DFT-PBEsol run on Ga2AlSbAs2 (P3m1, No. 156), -2% [11-20] uniaxial strain finished: energy relative to the unstrained cell = 2.705 meV/atom, uniaxial stress, positive in tension = -1.810 GPa
revPBE+U run on CuInO2 (R3m), on the lattice of CuGaO2 finished: density of states within about 0.2 eV of the Fermi level = 0.306 states/eV per atom, mean Fermi velocity = 1.710 10⁵ m/s
DFT-PBEsol run on hcp Lu, at 4 GPa (remark: doubtful) finished: mean Fermi velocity = 3.131 10⁵ m/s
DFT-PBE run on Ba2RuMnBi4 (I-4m2, No. 119), under biaxial strain of +0.5% in the (001) plane (remark: doubtful) finished: volume = 31 Å³ per atom
DFT (LDA) run on ScBiFe2O6 (R3, No. 146), (0001)-plane biaxial strain: -4.5%, cell clamped out of plane finished: magnetic moment = 0.2 μB per atom
PBE0@PBE run on fluorite-type MgF2 (Fm-3m, No. 225) finished: computed smallest direct gap = 10.05 eV; vs experimental value: MgF2 (P42/mnm): optical gap 11.8 eV (single crystal)
TPSS run on Lu2YAlO6 (I4/m, No. 87), in the Lu2ScAlO6 lattice finished: computed band gap = 3.3 eV
DFT (r2SCAN) run on cubic GeTe (Fm-3m, No. 225) finished: volume = 27 Å³ per atom; vs experimental value: volume 27.27 Å³/atom (diffraction)
DFT (r2SCAN) run on ZrGeO4 (C2/m, No. 12) finished: computed smallest direct gap = 4.577 eV
CHGNet 0.3.0 (machine-learned potential) run on cubic LaAlO3 (Pm-3m, No. 221), under biaxial strain of +2.4% in the (001) plane (remark: without LO-TO splitting) finished: highest zone-center phonon = 650 cm⁻¹
DFT-PBEsol run on Na2O (Pn-3m, No. 224) finished: density = 1.641 g/cm³, mean distance to the nearest neighbour = 2.168 Å, lattice constant a = 5.006 Å, mean distance from the Na site to its 2 nearest neighbours = 2.168 Å; vs experimental value: Na2O (fluorite, Fm-3m): density 2.39 g/cm³ (X-ray)
PET-MAD-S 1.6 (machine-learned potential) run on K2ZnF2Cl2 (I4/mmm) finished: elastic constant C44 = 7.74 GPa